Task: estimate the r²SCAN result for Ti4V (No. 87).
Answer: DOS within ~0.2 eV of E_F 1.871 states/eV per atom

Task: estimate the SCAN result for MgTiZr2C (P4/mmm) (on the lattice of MgScZr2C).
Answer: DOS within ~0.2 eV of E_F 0.566 states/eV per atom

Task: estimate the SevenNet-0 (machine-learned potential) result for AuSn (No. 62).
Answer: volume 23.0 A^3/atom
In the lab, AuSn (P63/mmc) shows a volume of 22.35 Å³/atom (diffraction).

Task: estimate the OFR2 result for PdNiAuIn (No. 47) (-3% biaxial strain in the (001) plane) (remark: doubtful).
Answer: mean Fermi velocity ⟨v_F⟩ 4.322 10⁵ m/s

Q: What does r²SCAN give for monoclinic WO3 (P21/c) (-2% uniaxial strain along [100])?
A: The longest W bond length in the first coordination shell is 2.192 Å and the mean lateral strain ε_lat is 1.077 %.

Task: estimate the r²SCAN result for WCoCuAl (No. 99).
Answer: electron-phonon interaction constant lambda 0.245 and electronic mean free path ℓ at room temperature 9.675 nm

Task: estimate the r²SCAN result for MgZnSe2 (No. 26).
Answer: density 4.192 g cm⁻³, mean NN distance 2.485 Å, cell length a 4.099 Å, unit-cell parameter b 7.134 Å, c 6.708 Å and mean distance d_avg of the 4 nearest atoms from the Se site 2.517 Å

Task: estimate the r²SCAN result for Sc4As3Se (No. 221).
Answer: volume 20.4 A^3/atom

Task: estimate the HSE result for SrPd2SiSb (No. 107).
Answer: lowest optical phonon frequency at Γ (imaginary shown as negative) 44.38 cm-1

Q: What does PET-OMat-S (machine-learned potential) give for TaPt (No. 123)?
A: The B_0 is 235 GPa.

Q: What does HSE give for vanadium diboride (No. 166) (on the lattice of WB2) (remark: without LO-TO splitting)?
A: The ω_max(Γ) is 890 cm-1.

Task: estimate the r2SCAN+SOC result for ZnSc2Zr (No. 123) (remark: doubtful: it includes the strain energy of another functional's geometry).
Answer: formation energy -0.21 eV/atom

Q: What does GGA-PBEsol give for AgIn2AsS2 (No. 119)?
A: The formation energy is -0.33 eV/atom.

Task: estimate the GGA-PBEsol result for Sr4BaO5 (No. 139).
Answer: C13 48.38 GPa, C33 166.3 GPa, C44 47.55 GPa, Poisson's ratio ν_H in the Hill approximation 0.254, longitudinal wave speed c_L in a polycrystal 5.440 km/s and transverse sound velocity v_t of the polycrystalline aggregate 3.126 km/s

Task: estimate the GGA-PBEsol result for ZrNb3C3 (No. 160) (at 3 GPa).
Answer: lowest optical phonon frequency at Γ (imaginary shown as negative) 75.32 cm-1

Q: What does Tersoff (force field) give for Si3C (No. 160) (at 7.5 GPa)?
A: The volume is 13.8 A^3/atom.